First-principles data

We ran r²SCAN on DyPd2Si (Pnma, No. 62) and found that its modulus of rigidity is 52.5 GPa, its modulus of elasticity is 140 GPa, its Poisson ratio (ν) is 0.33, its density is 9.62 g/cc, its bulk modulus −V(∂P/∂V) is 138 GPa and its universal elastic anisotropy index is 0.17.
We ran r²SCAN on ScIr2Al (P4/mmm) and found that its abs(CQ) for Al is 3.50 MHz and its highest NQR transition frequency for Al is 1.05 MHz.
We ran r²SCAN on ScFe6Ge4 (R-3m, No. 166) and found that its magnetization M is 0.00 Bohr magnetons per atom.
We ran r2SCAN+U on BaCuOsO5 (C2/c, No. 15) and found that its Drude plasma energy ħΩ_p is 0.86 eV, its √⟨v_F²⟩ is 1.48 ×10⁵ m/s, its product of electrical resistivity ρ and carrier mean free path λ is 108 ×10⁻¹⁶ Ω m², its smallest principal plasma frequency is 0.54 eV, its largest intraband plasma frequency is 1.27 eV and its ρ × λ (best axis) is 50.0 ×10⁻¹⁶ Ω m².
We ran r2SCAN+rVV10 on C16H8N4O4 (P-1) and found that its per-atom electron population of the occupied C(2p) states is 2.5, its occupied C 2p band centre relative to the VBM is -5.28 eV, its per-atom electron population of the occupied H(1s) states is 0.6, its occupied H 1s band centre relative to the VBM is -6.24 eV, its per-atom electron population of the occupied O(2p) states is 4.7 and its occupied O 2p band centre relative to the VBM is -3.10 eV.
When KNd(CO3)2 (Pmn21) is calculated with r²SCAN, the C–O nearest-neighbor distance is 1.27 angstrom, the Nd–O nearest-neighbor distance is 2.36 angstrom and the K–O nearest-neighbor distance is 2.78 angstrom.
We ran r2SCAN+rVV10 on Sr6BiAs2I3 (C2/m, No. 12) and found that its energy above the convex hull is 11 meV atom⁻¹, its atomisation energy per atom is 3.68 eV per atom, its density is 4.73 g/cc and its formation energy per atom including spin-orbit coupling is -1.611 eV per atom.
We ran r2SCAN+rVV10 on La6Bi2PTe3 (C2/m, No. 12) and found that its PDOS(EF) of tellurium 5p orbitals per eV per atom of Te is 0.059.
When Ru4Zn3 (I4/mmm, No. 139) is calculated with r²SCAN, the ε″ (interband, 3 eV) is 34 and the ε″ (interband, 5 eV) is 7.5.
We ran r²SCAN on Rb2CeW3O12 (R-3m) and found that its average partial charge on rubidium by Bader partitioning is 0.92 e, its average partial charge on cerium by Bader partitioning is 2.45 e, its average partial charge on tungsten by Bader partitioning is 3.20 e and its average partial charge on oxygen by Bader partitioning is -1.16 e.
When C7H6N4S3 (P2_1, No. 4) is calculated with r2SCAN+rVV10, the n-type DOS effective mass is 5.3 m0, the CB effective density of states at 300 K is 3e+20 per cm³, the energy difference between the first and second conduction bands is 0.00 eV, the hole effective mass mh* is 5.4 m0, the valence band DOS mass is 6.8 m0 and the VB effective density of states at 300 K is 4.5e+20 per cm³.
We ran r2SCAN+rVV10 on In10IrS10 (Pbam, No. 55) and found that its average partial charge on indium by Bader partitioning is 1.09 e, its average partial charge on iridium by Bader partitioning is -1.22 e and its average partial charge on sulfur by Bader partitioning is -0.97 e.
When Ca2SiO3Cl2 (I4/m, No. 87) is calculated with r²SCAN, the V/N is 16.7 Å3/atom. Experiment gives Ca2SiO3Cl2 (I4) a volume of 16.71 Å³/atom (diffraction).
We ran r²SCAN on Ni2NbSn (P6_3/mmc, No. 194) and found that its η of the EFG at Sn is 0.00.
We ran HSE on quadruple perovskite GdCu3Mn4O12 and found that its calculated E_gap is 0.00 eV.
When C10H10Cu3N4O12 (P2_1/c, No. 14) is calculated with r2SCAN+rVV10 shifted to the HSE06 gap, the refractive index extrapolated to infinite wavelength is 1.79, the ε∞ is 3.22, the index of refraction at 589 nm is 1.84, the birefringence in the long-wavelength limit is 0.387, the 589 nm birefringence is 0.428 and the Abbe's number is 25.
We ran r²SCAN on AgZr2F11 (Ibam, No. 72) and found that its valence-band separation Ev1 − Ev2 is 0.00 eV.
We ran r²SCAN on MgAu5Sb (P4/mmm) and found that its L* is 89, its a* value is 2, its CIELAB b* (+ yellow, − blue) is 6 and its chroma C* is 7.
When CsTlNiI4 (P2_1/m, No. 11) is calculated with r2SCAN+U+rVV10, the energy above the convex hull is 31 meV atom⁻¹, the density is 5.31 g/cc and the formation energy per atom including spin-orbit coupling is -0.777 eV per atom.
When TiPdAuAl (F-43m, No. 216) is calculated with r²SCAN, the absorption cross section per unit volume of a small sphere in water from 400 to 700 nm is 14 μm²/μm³ and the absorption cross section per unit volume of a small sphere in water from 700 to 1350 nm is 8.0 μm²/μm³.
When NiCoGaO4 (P4_122, No. 91) is calculated with r2SCAN+U shifted to the HSE06 gap, the energy at which direct absorption first reaches 1 per micrometre is 3.54 eV, the calculated absorption edge offset above Eg is 0.16 eV, the energy at which direct absorption first reaches 10 per micrometre is 3.96 eV, the direct optical absorption coefficient α at λ = 589 nm is 0.00 per μm and the ideal solar cell efficiency for a 0.5 μm thick absorber with direct absorption only is 1.0 %.
We ran r²SCAN on Na3AgF6 (P2_1/c, No. 14) and found that its opposite-spin valence band edge below the VBM is 0.84 eV and its opposite-spin CBM relative to the overall CBM is 4.49 eV.
When Sr3Ni4Sn4 (I-43m, No. 217) is calculated with r²SCAN, the magnetic moment on the strontium atom is 0.03 μB and the magnetic moment on the nickel atom is 0.41 μB.
When Li2BaZn2Si2 (R-3m, No. 166) is calculated with r²SCAN, the ΔEf is -0.40 eV per atom.